Simulation summary

[RPA@r²SCAN] RuOsSrO6 in P312, #149: formation energy = -1.50 eV/atom
[GGA-PBEsol] TiLa2BaO6 in R3, #146: hole mass (harmonic mean over directions) = 1.615 m_e, shear modulus (Hill average) = 33.50 GPa, Young's modulus (Hill average) = 90.14 GPa, elastic constant C11 = 203.1 GPa, elastic constant C12 = 121.7 GPa
[PET-OMAD-S (machine-learned potential)] La6MoSe12 in R-3: lowest optical phonon at the zone centre (negative if imaginary) = -81.56 cm⁻¹
[r²SCAN] ordered Sn0.125Ge0.125Si0.75 in P-42m, #111: lattice constant a = 5.604 Å, lattice constant c = 5.611 Å, density = 3.391 g/cm³, mean distance to the nearest neighbour = 2.406 Å
[r²SCAN] Ga3AgSc2 in Pmm2, #25, at a pressure of 4 GPa: volume = 17.3 Å³/atom
[OFR2] ZnNiP in P4/nmm: density of states within about 0.2 eV of the Fermi level = 0.413 states/eV per atom
[r²SCAN] AlPS4 in I-4, #82: volume = 22.7 Å³/atom [expt.: AlPS4 (P222): volume = 23.99 Å³/atom (diffraction)]
[AM05] W3Mn3Si2 in R32, #155: formation energy = -0.26 eV/atom
[MACE-MPA-0+D3(BJ) (machine-learned potential)] Ca2P2O7 in C2/m, #12: volume = 13.1 Å³/atom [expt.: Ca2P2O7 (P41): volume = 12.27 Å³/atom (diffraction)]
[HSE] TaScBa2O6 in I4/mmm, #139, lattice parameters set to Ba2YTaO6 values: lowest optical phonon at the zone centre (negative if imaginary) = 64.78 cm⁻¹
[r²SCAN] hexagonal CdS, biaxially strained by +1.5% in the (11-20) plane: energy relative to the unstrained cell = 2.564 meV/atom, mean in-plane stress, positive in tension = 1.224 GPa
[MACE-MPA-0 (machine-learned potential)] C15 Bi2Rb: formation energy = -0.28 eV/atom
[r²SCAN] ordered MgS0.5Te0.5 in R3m, #160, biaxially strained by +4.5% in the (0001) plane: strain normal to the (0001) plane = -3.087 %
[HSE] In3Al3P5Sb in Cm: volume = 24.3 Å³/atom
[HSE] LiCdInSe3 in Cm, -1.2% biaxial strain in the (001) plane: calculated smallest direct gap = 2.045 eV
[vdW-DF3-opt1] PbHf4GeAs6 in I-42m, #121: formation energy = -0.60 eV/atom